Calculations on a two-dimensional structure of Ge2PBr with HSE yield an IP of 5.9 eV. With GGA-PBE, we obtain for Bi3Li2NaS6 (C2/m) (biaxial ε∥ = -1.5%, (010) plane) (remark: doubtful) a hole effective mass (harmonic mean over directions) of 0.687 m0. With GGA-PBE, we obtain for bismuth titanate (C2/m) (at 4 GPa) a theoretical direct gap Eg,dir of 2.580 eV. With PBE+D3(BJ), we obtain for NbTa3S4Se4 (P3m1) an E_form of -1.0 eV/atom. With r²SCAN, we obtain for Sc4O4TeSe (Cmmm) (remark: doubtful) an average electron effective mass of 2.11 m0. Calculations on PbZrO3 (Pnma) with GGA-PBEsol yield a theoretical Eg of 2.6 eV. Experiment gives InAs (wurtzite, P63mc) a band gap of 0.44 eV (nanostructure, 300 K, polarized photocurrent spectroscopy). With PBE0, we obtain for InAs (P63mc) (on the lattice of InP) a theoretical direct gap Eg,dir of 1.867 eV. As measured, NbN (hexagonal epsilon, P63/mmc) has a Young's modulus of 510 GPa (ceramic, 300 K, ultrasonic measurements). As measured, NbN (hexagonal epsilon-NbN, P63/mmc) has a shear modulus of 200.5 GPa (ceramic, 300 K, ultrasonic interferometry). Calculations on niobium mononitride (I41md) with GGA-PBEsol yield an isotropic shear modulus μ (Hill approximation) of 250.0 GPa, a Hill Young's modulus EH of 602.1 GPa, an elastic tensor component C11 of 733.2 GPa, an elastic tensor component C12 of 158.4 GPa and an elastic tensor component C13 of 154.6 GPa. With HSE06@PBE, we obtain for Si3As3N (P63/m) (biaxial ε∥ = +1.5%, (0001) plane) a theoretical Eg of 0.8 eV. Experimentally, Cs0.5Rb0.5SnI3 (alloy, Pnma) has a band gap of 1.5 eV (film, photoluminescence peak). With PBE+D3(BJ), we obtain for Sn2RbCsI6 (P4/mmm) (remark: doubtful: the gap is so narrow that the bands may be crossed or inverted) a theoretical Eg of 0.1 eV. Calculations on WNb3O8 (Immm) with PET-MAD-S 1.6 (machine-learned potential) yield a cell volume per atom of 12 Å³ per atom. Calculations on TaPb2LaO6 (Pmm2) with r²SCAN (remark: doubtful: it includes the strain energy of another functional's geometry) yield an E_form of -2.5 eV/atom. With GGA-PBE, we obtain for In6PAs2Sb3 (Cm) (biaxial ε∥ = -0.5%, (100) plane) a theoretical Eg of 0.0 eV. With r²SCAN, we obtain for Sn2SeTe (P4/mmm) an E_form of -0.3 eV/atom. Calculations on NbTaC2 (P-6m2) with GGA-PBEsol yield a DOS within ~0.2 eV of EF of 0.436 states/eV per atom and an average Fermi velocity of 6.087 10⁵ m/s. Calculations on AlSc2InN4 (P-4m2) (-0.75% uniaxial strain parallel to [100]) with MACE-MPA-0 (machine-learned potential) yield a strain energy of 0.343 meV atom⁻¹ and a tension-positive uniaxial stress of -1.085 GPa. Calculations on PdMn2Ru (P4/mmm) with GGA-PBEsol yield an E_form of 0.0 eV/atom. Calculations on TiV3O8 (Cm) (-3.6% biaxial strain in the (001) plane, other dimensions held) with GGA-PBEsol yield a DOS within ~0.4 eV of EF of 0.406 states/eV per atom, a DOS spin polarization near EF of 74.31 %, a maximum site-projected spin moment of 1.022 μ_B, a strain energy of 48.47 meV atom⁻¹ and a mean biaxial stress (tension positive) of -20.20 GPa. With PET-OMat-S (machine-learned potential), we obtain for PdRuSi4 (R-3m) an elastic tensor component C44 of 20.55 GPa. Calculations on Ga4Cu4NiIr (P4mm) with PW91 (remark: doubtful: the k-mesh, or the interpolation on it, may be too coarse) yield a DOS within ~0.2 eV of EF of 0.446 states/eV per atom. Calculations on Y2MgGeS6 (P-6m2) with GGA-PBEsol yield a DOS within ~0.2 eV of EF of 0.366 states/eV per atom. With PET-OMat-S (machine-learned potential), we obtain for TaNbAsP (Imm2) (-1% uniaxial strain along [100]) a cell volume per atom of 17 Å³ per atom. Calculations on B2 ZrPd (Pm-3m) with GGA-PBE yield a DOS within ~0.2 eV of EF of 1.218 states/eV per atom and an average Fermi velocity of 4.690 10⁵ m/s. With GGA-PBEsol, we obtain for SnGeSeS3 (P1) (-1% uniaxial strain along [001]) a distance from Sn to its farthest first-shell neighbor of 2.539 Å and a mean strain normal to the load axis of 0.412 %.